We ran SCAN on the Mg4ZnO5 (100) surface (C2/m, no. 12) (12.9 Å thin film) and found that its valence band maximum below the vacuum level is 4.41 eV.
We ran PBE+D3(BJ) on a thin (110)-oriented layer of CuCl (thickness of about 9 Å, with substitution of the outermost Cl by I) and found that its valence band maximum below the vacuum level is 4.57 eV.
We ran PBEsol on the TiO2 (001) surface (Pnma, no. 62) (18.0 Å thin film) and found that its valence band maximum below the vacuum level is 6.65 eV. As measured, TiO2 (P42/mnm) has an ionisation energy of 7.36 eV (single crystal, (001) face, photoelectron spectroscopy).
When a (010)-oriented surface of baddeleyite (ZrO2) (7.8 Å thin film) is calculated with HSE06@PBE, the valence band maximum below the vacuum level is 4.85 eV.
When the MgZnSe2 (10-10) surface (P6_3mc, no. 186) (7.1 Å thin film) is calculated with PBEsol, the valence band maximum below the vacuum level is 5.91 eV.
We ran HSE06@PBE on the SnGeO4 (010) surface (Cmmm, no. 65) (13.1 Å thin film) and found that its valence band maximum below the vacuum level is 8.80 eV.
We ran HSEsol on the (010) surface of PdSeS (Pca21) (17.1 Å film) and found that its valence band maximum below the vacuum level is 5.50 eV.
We ran PBE0@PBE on a two-dimensional crystal of BiSbTe3 (C2/m, no. 12) (2L) and found that its valence band maximum below the vacuum level is 5.16 eV.
When the tetragonal SiS2 (110) surface (I-42d, no. 122) (8.0 Å thin film) is calculated with PBE+D3(BJ), the valence band maximum below the vacuum level is 6.76 eV.
We ran HSE06 on the In3PAsSb (010) surface (Imm2, no. 44) (10.9 Å thin film) and found that its valence band maximum below the vacuum level is 5.04 eV.
When the Sr2MgWO6 (100) surface (I4/m, no. 87) (8.3 Å thin film) is calculated with LDA, the valence band maximum below the vacuum level is 5.26 eV.
We ran WC on the rock salt ScN (001) surface (6.8 Å thin film) and found that its valence band maximum below the vacuum level is 3.50 eV.
When a two-dimensional crystal of monoclinic GeP (C2/m, no. 12) (2L) is calculated with rev-vdW-DF2, the valence band maximum below the vacuum level is 5.21 eV.
When the (100) surface of orthorhombic ZnGeN2 (Pna21) (8.3 Å film) is calculated with PBE+D3, the valence band maximum below the vacuum level is 5.28 eV.
When a two-dimensional crystal of GeBi2S2Te2 (R3m, no. 160) (1 layer thick) is calculated with HSE06 (remark: doubtful: the step to a band edge, which was taken from another method's bands, may not hold here), the valence band maximum below the vacuum level is 5.41 eV.
When the TiGeO4 (010) surface (Cmmm, no. 65) (16.3 Å thin film) is calculated with revPBE, the valence band maximum below the vacuum level is 7.47 eV.